When Sb2O3 (#167) is calculated with DFT-r2SCAN, the volume is 22.4 Å^3/atom. Measurements on Sb2O3 (Fd-3m) find a volume of 17.17 Å³/atom (diffraction).
When K2TiS3 (Cmcm) is calculated with r2SCAN+rVV10, the volume is 25.9 Å^3/atom.
We ran DFT-r2SCAN on Ni2Pd6Au3ZnAl6 (Cm) and found that its volume is 14.3 Å^3/atom.
We ran DFT-r2SCAN on HfB2O5 (#152) and found that its volume is 8.3 Å^3/atom.